hexagonal hafnium diboride by r2SCAN -> mean atomic volume 9.9 A^3/atom; vs experimental value: volume 9.90 Å³/atom (diffraction)